Calculated properties

We ran r²SCAN on Bi2RhCa (space group Cmcm, orthorhombic) and found that its density is 8.52 g/cm³, its energy above competing phases is 139 meV/atom, its cohesive energy is 3.46 eV/atom and its states at Fermi level is 0.40 per eV per atom.
In experiments on Ga2AsP (alloy, F-43m), the band gap is 2.0 eV (300 K). In experiments on GaP0.5As0.5 (alloy, F-43m), the smallest direct gap is 2.04 eV (polycrystal, 1e+17 carriers per cm³, 300 K, electroreflectance). When Ga2AsP (space group P-4m2, tetragonal) is calculated with HSE06, the calculated least direct gap is 1.93 eV, the calculated band gap with spin-orbit coupling is 1.85 eV, the density is 4.71 g/cm³ and the energy above competing phases is 9 meV/atom.
When Pt2CsP2 (space group C2/m, monoclinic) is calculated with r²SCAN, the formation energy is -0.7 eV/atom.
As measured, Cr2CdO4 (Fd-3m) has a volume of 11.34 Å³/atom (diffraction). When spinel Cr2CdO4 is calculated with r2SCAN+U, the volume is 11 Å³/atom.